Calculated properties

## Sr2NaLaIr in P4/mmm
GGA-PBEsol results
remark: without LO-TO splitting
maximum zone-center phonon frequency (no LO-TO splitting): 146 cm^-1

## In5Ga2Sb3As4 in R3m
r²SCAN+SOC results
remark: doubtful: it includes the strain energy of another functional's geometry
formation energy: -0.3 eV per atom

## Na2PbCdCl6 in R3, uniaxially strained by +1% along [1-100]
HSE results
theoretical minimum direct band gap: 4.805 eV

## CaZn2As2 in P-3m1, -3% biaxial strain in the (0001) plane, other dimensions held
GGA-PBEsol results
hole eff. mass (directional harmonic avg.): 0.155 m0
strain energy per atom: 22.36 meV atom⁻¹
⟨σ∥⟩ (tension positive): -6.095 GPa

## VRuGa in I4mm
TM results
remark: doubtful: the cell isn't fully relaxed
formation energy: -0.4 eV per atom

## HfPtSSe3 in P3m1, +3% biaxial strain in the (0001) plane
r²SCAN+D3(BJ) results
atomic volume: 24 Å3/atom

## Al7AsSb6 in R3m
MS1 results
effective mass of electrons: 0.18 m0

## Nb3Ru6InGa2 in Immm
PET-OMAD-S (machine-learned potential) results
formation energy: -0.4 eV per atom

## AgLaTe2 in R-3m
PET-OMat-S+D3(BJ) (machine-learned potential) results
Hill-averaged shear modulus GH: 12.29 GPa
Young's modulus E in the Hill approximation: 33.95 GPa
C11: 78.02 GPa
C12: 38.15 GPa
C13: 37.41 GPa
C33: 55.61 GPa

## CsMgSbBr6 in P312, at 6 GPa
r²SCAN+D3(BJ) results
atomic volume: 30 Å3/atom

## W3MoS2Se6 in Pmm2
r²SCAN+D3(BJ) results
formation energy: -0.7 eV per atom

## NiAs-type magnesium selenide in P6_3/mmc
GGA-PBEsol results
theoretical energy gap: 2.4 eV
measured: MgSe (zinc blende, F-43m): band gap = 4.05 eV (300 K)

## SnPb2O4 in P1, (001) in-plane biaxial strain of +4.5%
TASK results
theoretical energy gap: 2.4 eV

## ScGaAlN3 in Imm2, +0.75% uniaxial strain along [010]
r²SCAN results
remark: without LO-TO splitting
maximum zone-center phonon frequency (no LO-TO splitting): 656 cm^-1

## Mg6S2Te3Se in Cm
GGA-PBEsol results
K0: 43 GPa

## Ag2SbAlTe4 in I-4
BEEF-vdW results
remark: doubtful
effective mass of electrons: 0.64 m0

## Mg2Cd2STe3 in Cm
optB88-vdW results
theoretical minimum direct band gap: 1.161 eV

## ordered GaP0.8As0.2 in R3m
GGA-PBEsol results
C13: 38.37 GPa
C33: 168.3 GPa
C44: 45.17 GPa
VRH Poisson's ratio: 0.242
calculated Vickers hardness (empirical relation): 7.694 GPa
longitudinal wave velocity of the polycrystalline aggregate: 5.821 km/s

## Ru5Ir in P-62m
BEEF-vdW results
formation energy: 0.0 eV per atom

## Nb4SiC2P in P-6m2
AM05 results
atomic volume: 14 Å3/atom

## Cs2SCl4IBr in I4mm
SOGGA results
mean clamped-ion dielectric constant: 4.287
zero-frequency electronic refractive index (directional average): 2.070

## AgCoZnGa in F-43m, at the lattice parameters of IrCoZnGa
HSE results
net magnetic moment μ: 0.4 Bohr magnetons per atom

## η-AuSn4 in Ccce, (010) in-plane biaxial strain of -1.6%
GGA-PBEsol results
atomic volume: 25 Å3/atom
measured: unstrained AuSn4 (Aea2): volume = 24.84 Å³/atom (diffraction)

## SrPbF6 in R-3
WC results
remark: doubtful
hole eff. mass (directional harmonic avg.): 5.394 m0

## CdGa2SnAs4 in I-42m
PET-MAD-S 1.6 (machine-learned potential) results
C44: 40.21 GPa
VRH Poisson's ratio: 0.276
longitudinal wave velocity of the polycrystalline aggregate: 4.241 km/s
transverse wave speed cT in a polycrystalline solid: 2.358 km/s
Debye temperature from elastic constants: 265.5 K

## half-Heusler NbIrGe, uniaxially strained by +1.5% along [111]
HSE results
theoretical minimum direct band gap: 1.925 eV

## B3P2Sb in Imm2
GGA-PBEsol results
theoretical energy gap: 0.5 eV

## rhombohedral lanthanum gallium oxide, under uniaxial strain of -3% in the [0001] direction, other dimensions fixed
r²SCAN results
strain energy per atom: 12.06 meV atom⁻¹
σ_uniaxial (tensile > 0): -10.86 GPa

## Ta3Ir5 in Amm2, under 6 GPa pressure
r²SCAN+SOC results
atomic volume: 15 Å3/atom

## MgSnCl6 in R-3
GGA-PBEsol results
K0: 26 GPa

## ZnAl4As4S in R3m, (0001) in-plane biaxial strain of +0.8%
GGA-PBEsol results
atomic volume: 22 Å3/atom

## MgScCu in Cmcm, at the lattice parameters of MgScPt
HISS results
theoretical energy gap: 0.0 eV